Simulation summary

Sc₃RuAg₂ (P4/mmm, no. 123) (+2% uniaxial strain along [001]) was studied in GGA-PBEsol, where its average volume per atom equals 18.2 A^3/atom. Within vdW-DF2, β-gallium(III) oxide (-0.8% uniaxial strain along [100]) is found to have an average volume per atom of 11.6 A^3/atom. In experiments on unstrained Ga2O3 (C2/m), the volume is 10.44 Å³/atom (273 K, diffraction). HfPt₂O₆ (P3̄1m, no. 162) was studied in r²SCAN, where its static relative permittivity equals 16.5. B₂Al₂P₃As (P3m1, no. 156) was studied in LDA, where its average volume per atom equals 16.1 A^3/atom. Within optPBE-vdW, BaGd2O3 (C2/m) is found to have a density of states N(E) averaged over approximately EF ± 0.4 eV of 1.036 states/eV per atom and a maximum local spin moment of 6.673 Bohr magnetons. Within optPBE-vdW, Hf₂TiS₃Se₃ (P3m1, no. 156) (remark: doubtful: the gap is so narrow that the bands may be inverted) is found to have a me* of 1.02 mₑ. Within r²SCAN, SnCdS₂ (P3m1, no. 156) is found to have a crystal density of 4.738 g/cm³, a mean nearest-neighbour distance of 2.599 Å, a length of lattice vector a of 4.102 Å, a unit cell dimension c of 7.099 Å and an average distance from the Cd site to its 10 nearest neighbors of 3.444 Å. Within LDA, PbClI (P3m1, no. 156) is found to have an average volume per atom of 33.5 A^3/atom.